{"formula": "Sb4S3Se3", "sg": "Pm", "case": "uniaxial strain ε = +1% along [010]", "xc": "r²SCAN+D3(BJ)", "computed minimum direct band gap [eV]": 1.148, "lab value": "Sb4S3Se3 (alloy, Pnma): band gap 1.33 eV (nanostructure, optical absorption)"}